Within DFT (LDA), C10H12P2O4 (P-1) (at 1 GPa) is found to have a hole effective mass (harmonic mean over directions) of 1.825 m_0.
Within GLLB-SC, Li9BiSb2 (#71) (+1.5% biaxial (001) strain at constant perpendicular cell length) (remark: doubtful) is found to have a conduction-band effective mass of 0.35 m_0.
SnGe5Si2 (#25) was studied in vdW-DF3-opt2, where its density of electronic states g(E) within roughly 0.2 eV on either side of the Fermi level equals 0.016 states/eV per atom.
Ga7AlP4Bi4 (#160) was studied in DFT-PBEsol, where its formation energy from the elements equals 0.0 eV atom⁻¹.
MnNi2In3 (#123) (at 1.5 GPa) was studied in PBEsol+DMFT, where its largest screened d-shell local moment in the paramagnetic phase equals 3.123 Bohr magnetons and its largest equal-time local magnetic moment of any d shell equals 3.350 Bohr magnetons.
Within DFT-HSE06, Mg4Zn3CdS8 (#5) is found to have a volume per atom of 22 Å³ per atom.
Within DFT-PBEsol, InAlPAs (P3m1) is found to have a hole effective mass (harmonic mean over directions) of 0.177 m_0, a Hill shear modulus of 33.64 GPa, a Young's modulus E in the Hill approximation of 86.74 GPa, an elastic constant C11 of 116.2 GPa and an elastic constant C12 of 48.45 GPa.
Within r2SCAN+rVV10, ZnSnSSe (P63mc) (+1% biaxial strain in the (0001) plane) is found to have a conduction-band effective mass of 0.43 m_0.
Within mBEEF, Pb3GeSn2 (#156) is found to have a calculated energy gap of 0.0 eV.
Within HSE06+D3(BJ), C10H4Cl5NO2S (#2) (-1% [001] uniaxial strain) (remark: without LO-TO splitting) is found to have an ω_max(Γ) of 3234 1/cm.
Within rVV10, nitrogen(IV) oxide (#2) (at 1.5 GPa) (remark: doubtful) is found to have a hole effective mass (harmonic mean over directions) of 1.040 m_0.
Zr3TiSe (Pm-3m) was studied in DFT-HSE06, where its density of electronic states g(E) within roughly 0.2 eV on either side of the Fermi level equals 0.508 states/eV per atom.
Ru2RhAl3 (#123) was studied in DFT-HSE06, where its calculated energy gap equals 0.0 eV.
Al4Co5 (#139) was studied in GAM, where its density of electronic states g(E) within roughly 0.2 eV on either side of the Fermi level equals 0.868 states/eV per atom, its spin polarisation of the electronic states near the Fermi level equals -66.72 % and its highest spin magnetic moment among all atomic sites equals 1.620 Bohr magnetons.
Ca2CrO3Br (#129) was studied in PET-OMat-S+D3(BJ) (machine-learned potential) (remark: not the ground state), where its volume per atom equals 15 Å³ per atom.
Within DFT-HSE06, Ca3GeO (Imma) (+2% uniaxial strain along [100]) is found to have a calculated energy gap of 0.5 eV. In experiments on Ca3GeO (Imma), the optical gap is 0.8 eV (from a Tauc plot for a direct gap, at room temperature, by diffuse reflectance, on a pressed powder).
C8H8O2Te2 (#2) (+1% biaxial (001) strain at constant perpendicular cell length) was studied in HSE06+D3, where its mean distance to the closest neighbouring atom equals 1.240 Å, its minimum distance from Te to its nearest neighbors equals 2.066 Å and its longest Te bond length in the first coordination shell equals 2.122 Å.
Within DFT-r2SCAN, Sr2Cd2As3 (C2/m) is found to have a calculated energy gap of 0.5 eV.
tellurium (#152) (-1.2% [0001] uniaxial strain) was studied in DFT-r2SCAN, where its volume per atom equals 36 Å³ per atom. As measured, unstrained Te (P3121) has a volume of 34.00 Å³/atom (diffraction).
SrAg2C2O6 (#147) was studied in DD-r2SCANH, where its calculated E_g^dir equals 6.290 eV.
Within DFT-HSE06, Au2CuGe4 (#166) is found to have a minimum optical phonon frequency ω_min at the Γ point (imaginary modes negative) of 22.59 1/cm.
Within MACE-MPA-0 (machine-learned potential), Pd5AuSn4 (#71) is found to have a minimum optical phonon frequency ω_min at the Γ point (imaginary modes negative) of 31.95 1/cm.
Pd4Co5 (#139) (spin polarisation off) was studied in DFT-PBEsol, where its lattice parameter a equals 7.711 Å, its cell length c equals 3.664 Å, its density equals 10.98 g/cc and its mean distance to the closest neighbouring atom equals 2.439 Å.
Ca3AsClBr2 (P4/mmm) was studied in r2SCAN+rVV10 (remark: doubtful: it includes the strain energy of another functional's geometry), where its formation energy from the elements equals -2.2 eV atom⁻¹.